Simulation summary

According to GGA-PBE, Pb4SnSe5 [I4/mmm] (+3% biaxial strain in the (001) plane, other dimensions held) (remark: doubtful: the gap is so narrow that the bands may be crossed or inverted) has a theoretical direct band gap of 0.060 eV.
At the GGA-PBE level, Ga4AlAs5 [Cm] (+2% uniaxial strain along [010]) shows a theoretical direct band gap of 0.313 eV. In experiments on Al0.2Ga0.8As (alloy, F-43m), the band gap is 1.7 eV (film, host layers of quantum well solar cell).
At the GGA-PBE level, rhodochrosite (MnCO3) [R-3c] (-3% biaxial strain in the (0001) plane) shows a theoretical direct band gap of 2.309 eV.
At the HSE06@PBE level, zinc-blende BP [F-43m] shows a theoretical direct band gap of 4.349 eV. When BP (F-43m) is measured, the smallest direct gap is 4.25 eV (film, photo- and electroreflectance).
According to rSCAN, hexagonal LuGaO3 [P6_3/mmc] has a theoretical direct band gap of 3.067 eV.
According to GGA-PBE, SiSn [F-43m] has a theoretical direct band gap of 0.386 eV.
According to LDA, trigonal PbBi2Sb2Te7 [P3m1] has a theoretical direct band gap of 0.204 eV.
According to HSE, rhombohedral BaNb2Bi2O11 [R-3m] has a theoretical direct band gap of 2.159 eV.